Computed values

1T-PtS₂ was studied in SevenNet-l3i5+D3(BJ) (machine-learned potential), where its volume per atom equals 17.7 A^3/atom. Measurements on it find a volume of 18.26 Å³/atom (diffraction).